Simulation summary

| Compound | Space group | Theory | Mean intraband plasma frequency [eV] | measured |
|---|---|---|---|---|
| PtZn4 | Cmcm | r2SCAN, from the Fermi surface | 6.30 | - |
| Bi9Sb4As3 | R-3m, No. 166 | r2SCAN+rVV10, from the Fermi surface | 3.32 | - |
| Ca2In | Pnma, No. 62 | r2SCAN, from the Fermi surface | 1.88 | - |
| Mg4Ti5N9 | C2/m, No. 12 | r2SCAN, from the Fermi surface | 2.62 | - |
| alpha-WB | I41/amd | r2SCAN, from the Fermi surface | 5.90 | - |
| KMoO3 | Pm-3m, No. 221 | r2SCAN+rVV10, from the Fermi surface | 5.14 | - |
| ScHfTe3 | R-3, No. 148 | r2SCAN, from the Fermi surface | 2.05 | - |
| Ba2Ni2Cu | P-3m1, No. 164 | r2SCAN, from the Fermi surface | 3.03 | - |
| tantalum phosphide | P-6m2, No. 187 | r2SCAN, from the Fermi surface | 2.16 | - |
| Au2Zn3 | Fdd2, No. 43 | r2SCAN+rVV10, from the Fermi surface | 6.06 | - |
| TiTaCS2 | Pnma, No. 62 | r2SCAN, from the Fermi surface | 3.79 | - |
| rutile-type tantalum dioxide | - | r2SCAN, from the Fermi surface | 5.01 | - |
| TiGa3 | Pm-3m, No. 221 | r2SCAN, from the Fermi surface | 6.80 | - |
| Mg2SnN | P6_3/mmc, No. 194 | r2SCAN, from the Fermi surface | 6.11 | - |
| ScZr | P-6m2, No. 187 | r2SCAN, from the Fermi surface | 3.32 | - |
| AgAuZn2 | P21 | r2SCAN, from the Fermi surface | 7.01 | - |
| Y5Cu2Bi | I4/mcm, No. 140 | r2SCAN, from the Fermi surface | 2.10 | - |
| LiMg2Bi2 | C2/m, No. 12 | r2SCAN+rVV10, from the Fermi surface | 4.29 | - |
| Nd3ScBi5 | P6_3/mcm, No. 193 | r2SCAN+rVV10, from the Fermi surface | 3.63 | - |
| Li2Ti3Sb3 | P6_3/mcm, No. 193 | r2SCAN, from the Fermi surface | 0.90 | - |
| Cu3Se2S2 | I2_13, No. 199 | r2SCAN, from the Fermi surface | 1.31 | - |
| palladium silicide | Pnma, No. 62 | r2SCAN, from the Fermi surface | 4.24 | Pd2Si (P-62m): plasma energy 2.8 eV (Drude fit to optical constants) |
| BiSb2Te | R3m, No. 160 | r2SCAN+rVV10, from the Fermi surface | 8.80 | - |
| SiB2 | P6/mmm, No. 191 | r2SCAN, from the Fermi surface | 12.17 | - |